Formula; Space group; Case; Functional; Remark; Result; experiment
(100) GaInCuLiTe4 surface; I-4; -; r2SCAN+rVV10; -; E_surf 0.72 J/m2; -
Zr2CaO5; Cmcm; -; HSE; -; calculated band gap 5.98 eV; -
PtFeSb4; P2/m; -; r²SCAN; -; "site magnetic moment (max.) 1.58 Bohr magnetons; magnetic polarization J 0.00 T; spin polarization ratio at the Fermi energy (absolute value) 0.00 %; energy gain of the FM state over the most stable alternative spin configuration -16 meV per magnetic atom"; -
(112) Cu2DyGe2 surface; I4/mmm; -; GGA-PBEsol; -; E_surf 1.39 J/m2; -
Pd4La3As4; Immm; -; r²SCAN; -; V/N 21.3 Å³/atom; -
sulvanite-type Cu3TaSe4; P-43m; (100) surface; r²SCAN; may be polar; E_surf 0.64 J/m2; -
ZnCd7Cu16O32; I-4; -; GGA-PBEsol; -; V/N 10.5 Å³/atom; -
La2Te5; Cmcm; (010) surface; r2SCAN+rVV10; -; workfunction 5.24 eV; -
Cs3Hg2MnCl9; R-3m; -; r2SCAN+rVV10; -; formation energy -1.66 eV atom⁻¹; -
Ga3Zn2Ni7; Fmmm; -; r²SCAN; 75% if the elements aren't told apart; surface area fraction of the dominant form on the equilibrium crystal shape 42 %; -
(110) CsCl-type BiTh surface; -; -; r2SCAN+rVV10; -; E_surf 0.88 J/m2; -
AgPS; I-4; -; r2SCAN+rVV10; -; formation energy -0.11 eV atom⁻¹; -
In2Mg3S6; C2/m; -; HSE; -; "calculated smallest direct band-gap energy Eg,dir 2.60 eV; calculated band gap in the presence of spin-orbit coupling 2.23 eV"; -
Ti4ScN4; I4/m; -; r²SCAN; -; formation energy -1.82 eV atom⁻¹; -
TiBe; Pm-3m; -; GGA-PBEsol; -; formation energy -0.14 eV atom⁻¹; -
Sr3Ni2O6; I4/mmm; -; r²SCAN; -; "site magnetic moment (max.) 0.84 Bohr magnetons; magnetic polarization J 0.00 T; spin polarization ratio at the Fermi energy (absolute value) 0.00 %; energy gain of the FM state over the most stable alternative spin configuration -5 meV per magnetic atom"; -
(100) B1 barium oxide surface; -; -; r2SCAN+rVV10; -; E_surf 0.53 J/m2; -
Al2Fe3Si3; P-1; compare: elements; GGA-PBEsol; -; electronic band gap from the PBE functional revised for solids (PBEsol) 0.23 eV; band gap 0.18 eV (polycrystal, Arrhenius plot of resistivity)
BiBa2; I4/mmm; -; GGA-PBEsol; -; "mass density 6.23 g/cm^3; energy relative to competing phases 16 meV atom⁻¹; electronic density of states at the Fermi level N(EF) 0.71 per eV per atom"; -
(010) Bi2Ag2Ca surface; Cmcm; -; r2SCAN+rVV10; -; E_surf 0.60 J/m2; -
ZrK4O4; P-1; H_i; r2SCAN+rVV10, against HSE06's band edges; -; "donor CTL below the CB minimum 1.23 eV; acceptor ionisation energy (EA − EV) 3.26 eV; depth of the deepest CTL from the closest band edge 1.23 eV"; -
AgCuNd; C2/m; -; r²SCAN; -; bulk modulus K 77 GPa; -
(010) AlFe2 surface; C2/m; slab: large; r²SCAN; -; fluorine adsorption energy calculated with the r²SCAN functional -1.195 eV; -
Fe3MnNb2; P6_3/mmc; -; r²SCAN; -; "site magnetic moment (max.) 2.79 Bohr magnetons; magnetic polarization J 0.30 T; spin polarization ratio at the Fermi energy (absolute value) 5 %; energy gain of the FM state over the most stable alternative spin configuration -48 meV per magnetic atom"; -
YB4; P4/mbm; (211) surface; r²SCAN; -; E_surf 2.17 J/m2; -
Pr2Sn2O7 (praseodymium stannate); Fd-3m; -; HSE; with a line 69% as strong at 495 cm⁻¹; HSE06 main Raman peak position in the region above 50 cm⁻¹ 308 1/cm; -
CuAl2O4; I41/amd; -; r2SCAN+U; -; "shear modulus 94 GPa; modulus of elasticity in tension 245 GPa"; -
(100) Ni4TbSi surface; Cmmm; non-spin-polarized; r²SCAN; -; E_surf 2.13 J/m2; -
Cu3BS4; I-42m; (110) surface; r²SCAN; -; E_surf 0.53 J/m2; -
Hf2AlC MAX phase; P63/mmc; -; r²SCAN; -; "mass density 9.93 g/cm^3; E_coh 6.75 eV atom⁻¹; electronic density of states at the Fermi level N(EF) 0.267 per eV per atom"; density 9.94 g/cm³ (theoretical density from lattice parameters)
Co2Fe3; R-3m; -; r²SCAN; -; "shear modulus 108 GPa; modulus of elasticity in tension 272 GPa"; -
ordered Hf0.5Ti1.5N; Amm2; Be_i; r²SCAN; -; "single-atom beryllium binding energy in the host -1.87 eV; relaxation volume of one Be interstitial 6.2 Å3; difference in total cell magnetic moment (with minus without one interstitial Be atom) 0.00 Bohr magnetons"; -